- tetragonal NbAuAl (space group No. 107): MACE-MPA-0 (machine-learned potential) average volume per atom 16.4 A^3/atom
- cubic Sc3AlN4 (space group No. 221), -2.25% uniaxial deformation along [001]: PET-OMAD-S (machine-learned potential) average volume per atom 10.4 A^3/atom
- tetragonal Ti2Li (space group No. 139): r2SCAN average volume per atom 18.5 A^3/atom
- BaCaSe2 (space group P63/mmc): HISS average volume per atom 30.8 A^3/atom
- tetragonal Ga5P3Sb2 (space group No. 119): PET-OMAD-S (machine-learned potential) average volume per atom 23.2 A^3/atom
- L12 NbRh3, +1.5% biaxial strain parallel to (110): r2SCAN-L average volume per atom 15.0 A^3/atom; vs experimental value: unstrained NbRh3 (Pm-3m): volume 14.43 Å³/atom (diffraction)
- tetragonal KRb3Sr4Bi3As (space group No. 107): Hartree-Fock+SOC average volume per atom 50.9 A^3/atom
- rhombohedral Na2PbCdCl6 (space group No. 146), +0.5% uniaxial deformation along [1-100]: r2SCAN average volume per atom 26.6 A^3/atom
- trigonal MgCdZnO3 (space group No. 156), +1.5% uniaxial deformation along [1-100]: MACE-MPA-0 (machine-learned potential) average volume per atom 13.8 A^3/atom
- tetragonal MgRhCu2 (space group No. 123): r2SCAN average volume per atom 13.2 A^3/atom
- orthorhombic CaAg3Zn2 (space group No. 65): optB88-vdW average volume per atom 19.2 A^3/atom
- monoclinic Ba2Pb3SnS6 (space group No. 5): PET-MAD-S 1.6 (machine-learned potential) average volume per atom 28.9 A^3/atom
- orthorhombic LaPd2Al (space group No. 59): PBEsol average volume per atom 20.4 A^3/atom
- orthorhombic Mg2SO (space group No. 65): r2SCAN+D3(BJ)-ATM average volume per atom 17.1 A^3/atom
- HgZnTe2 (space group R3m): PBEsol+U average volume per atom 31.0 A^3/atom
- monoclinic Ta10AgAu (space group No. 12): MACE-MPA-0 (machine-learned potential) average volume per atom 18.1 A^3/atom